Simulation summary

crystal	symmetry	system	functional	remark	result	observed
tetragonal Hf4Ru3Zn	P4/mmm, No. 123	P = 2 GPa	HSE06	-	average DOS within approximately ±0.2 eV of the Fermi level 0.147 states/eV per atom	-
Fe3Ge2	R-3m	spins 120° order	LDA	-	average DOS within approximately ±0.2 eV of the Fermi level 1.484 states/eV per atom; maximum local spin moment 0.957 Bohr magnetons; energy relative to the FM-initialized state 142.5 meV per Fe atom	-
tetragonal SrAuGe3	I4mm, No. 107	-	r2SCAN	-	average DOS within approximately ±0.2 eV of the Fermi level 0.225 states/eV per atom	-
tetragonal ZrIrGa5	P4/mmm, No. 123	-	LAK	-	average DOS within approximately ±0.2 eV of the Fermi level 0.327 states/eV per atom	-
tetragonal Zr4CuNi	I422, No. 97	-	HSE06	-	average DOS within approximately ±0.2 eV of the Fermi level 0.700 states/eV per atom; single-crystal elastic constant C11 140.8 GPa; single-crystal elastic constant C12 136.8 GPa; single-crystal elastic constant C13 92.83 GPa; single-crystal elastic constant C33 135.5 GPa; single-crystal elastic constant C44 14.80 GPa	-
monoclinic FePt2Mn6	C2/m, No. 12	-	r2SCAN	not the ground state	average DOS within approximately ±0.2 eV of the Fermi level 0.555 states/eV per atom; spin polarisation near the Fermi level -40.78 %; maximum local spin moment 4.002 Bohr magnetons	-
orthorhombic Sc2AgMg	Cmcm, No. 63	-	HSE06	-	average DOS within approximately ±0.2 eV of the Fermi level 0.548 states/eV per atom	-
rhombohedral Ti5Si	R32, No. 155	-	PBEsol	-	average DOS within approximately ±0.2 eV of the Fermi level 0.937 states/eV per atom	-
monoclinic Ir3NiGe4	Pm, No. 6	-	LDA	-	average DOS within approximately ±0.2 eV of the Fermi level 0.354 states/eV per atom	-
tetragonal La2InO2	I4/mmm, No. 139	biaxial ε∥ = +1.6%, (001) plane	HSE06	-	average DOS within approximately ±0.2 eV of the Fermi level 0.607 states/eV per atom; strain energy 4.538 meV per atom; average in-plane stress (tensile positive) 1.684 GPa	-
rhombohedral BaPd2Ga	R-3m, No. 166	biaxial ε∥ = -0.5%, (0001) plane	TASK	-	average DOS within approximately ±0.2 eV of the Fermi level 0.417 states/eV per atom; mean carrier speed at the Fermi energy 6.009 10⁵ m/s	-
monoclinic Pt2ZnSi	P2_1/m, No. 11	-	PBEsol	-	average DOS within approximately ±0.2 eV of the Fermi level 0.371 states/eV per atom	-
Ti3Cu4	I4/mmm	-	LDA	-	average DOS within approximately ±0.2 eV of the Fermi level 0.626 states/eV per atom; maximum local spin moment 0.000 Bohr magnetons	ordered moment = 0.17 μB (single crystal, for Ti, 5 K, single-crystal neutron diffraction)
tetragonal Hf2MnIr2NiAl2	P-4m2, No. 115	-	BLYP	-	average DOS within approximately ±0.2 eV of the Fermi level 0.500 states/eV per atom	-
hexagonal Hf3Pt2NiAl3	P-62m, No. 189	+1.6% uniaxial strain parallel to [0001]	HSE06	-	average DOS within approximately ±0.2 eV of the Fermi level 0.241 states/eV per atom	-
hexagonal MnNbGaC	P-6m2, No. 187	-	HSEsol	-	average DOS within approximately ±0.2 eV of the Fermi level 0.182 states/eV per atom; spin polarisation near the Fermi level -20.42 %; maximum local spin moment 3.404 Bohr magnetons	-
hexagonal KPtH3	P6_3/mmc, No. 194	in the unit cell of KPdH3	rVV10	doubtful	average DOS within approximately ±0.2 eV of the Fermi level 0.088 states/eV per atom	-
hexagonal VMnCo6	P-6m2, No. 187	-	PBEsol	-	average DOS within approximately ±0.2 eV of the Fermi level 1.256 states/eV per atom; Hill shear modulus 154.7 GPa; VRH Young's modulus 394.2 GPa; single-crystal elastic constant C11 515.0 GPa; single-crystal elastic constant C12 187.7 GPa; single-crystal elastic constant C13 159.3 GPa	-
cubic K2TaBr6	Fm-3m, No. 225	biaxial ε∥ = +1.5%, (001) plane	PBEsol	-	average DOS within approximately ±0.2 eV of the Fermi level 0.890 states/eV per atom; strain energy 0.814 meV per atom; average in-plane stress (tensile positive) 0.271 GPa	-
tetragonal TiMo4	I4/m, No. 87	-	r2SCAN	-	average DOS within approximately ±0.2 eV of the Fermi level 0.597 states/eV per atom	-
monoclinic Y3CoTe	P2_1/m, No. 11	+3% [010]/[100] shear strain	r2SCAN+rVV10	-	average DOS within approximately ±0.2 eV of the Fermi level 0.639 states/eV per atom	-
orthorhombic Hf5Pd	Cmmm, No. 65	+0.5% uniaxial strain parallel to [100]	r2SCAN	-	average DOS within approximately ±0.2 eV of the Fermi level 1.113 states/eV per atom; strain energy 0.264 meV per atom; uniaxial normal stress (compression negative) 0.683 GPa	-
rhombohedral ordered Hf1.5Zr1.5N	R32, No. 155	P = 9 GPa	r2SCAN	-	average DOS within approximately ±0.2 eV of the Fermi level 0.691 states/eV per atom	-
orthorhombic InTe3	Cmcm, No. 63	-	rev-vdW-DF2	-	average DOS within approximately ±0.2 eV of the Fermi level 0.418 states/eV per atom	-